Benchmark for C7H5BrClNO2 (P1)

### Volume
| source | value | notes |
|---|---|---|
| r2SCAN+rVV10 | 12.05 Å³/atom | calculated |
| measured | 12.95 Å³/atom | 298 K, diffraction |